Computed values

Pt (platinum) [Fm-3m]
functional: PBE+rVV10L
density of states within about 0.2 eV of the Fermi level: 1.867 states/eV per atom
mean Fermi velocity: 4.165 10⁵ m/s
shear modulus (Hill average): 58.86 GPa
Young's modulus (Hill average): 164.3 GPa
elastic constant C11: 322.9 GPa
elastic constant C12: 231.3 GPa
experimental value: shear modulus 63.12 GPa (298 K), Young's modulus 172 GPa (fcc), C11 358 GPa (extrapolated to 0 K), C12 250.7 GPa (cubic, single crystal)

AlHf [P4/mmm]
functional: PBEsol+SOC
density of states within about 0.2 eV of the Fermi level: 0.736 states/eV per atom
mean Fermi velocity: 5.063 10⁵ m/s

MoMnBa<sub>2</sub>Se<sub>6</sub> [I4/m]
functional: LDA
remark: not the ground state; doubtful: the average over energy may be far from the value at the Fermi level itself, and can even change the other way
density of states within about 0.2 eV of the Fermi level: 0.483 states/eV per atom

HfSi (hafnium monosilicide) [Cmmm]
functional: PW91
density of states within about 0.2 eV of the Fermi level: 0.463 states/eV per atom
mean Fermi velocity: 4.987 10⁵ m/s

Ni<sub>2</sub>CoFeB<sub>4</sub> [Pm]
functional: PBEsol
density of states within about 0.2 eV of the Fermi level: 0.413 states/eV per atom

TiInO3 [R3c]
functional: WC
density of states within about 0.2 eV of the Fermi level: 0.545 states/eV per atom

fluorite-type Ga<sub>2</sub>Pt
functional: PBE
density of states within about 0.2 eV of the Fermi level: 0.415 states/eV per atom
mean Fermi velocity: 9.872 10⁵ m/s
shear modulus (Hill average): 22.23 GPa
Young's modulus (Hill average): 62.56 GPa
elastic constant C11: 133.7 GPa
elastic constant C12: 101.2 GPa

WTaSe<sub>4</sub> [P-6m2]
functional: LAK
density of states within about 0.2 eV of the Fermi level: 0.389 states/eV per atom

CdSiCO [P3m1]
functional: PBEsol
density of states within about 0.2 eV of the Fermi level: 0.625 states/eV per atom
mean Fermi velocity: 3.081 10⁵ m/s

NiPdSi [Amm2]
functional: PBE
density of states within about 0.2 eV of the Fermi level: 0.252 states/eV per atom

Ti<sub>3</sub>TaSi<sub>3</sub>Ge [Pm]
functional: PBE
density of states within about 0.2 eV of the Fermi level: 0.593 states/eV per atom

Al<sub>2</sub>GaSrSi [P-3m1]
functional: PBEsol+D3(BJ)
density of states within about 0.2 eV of the Fermi level: 0.300 states/eV per atom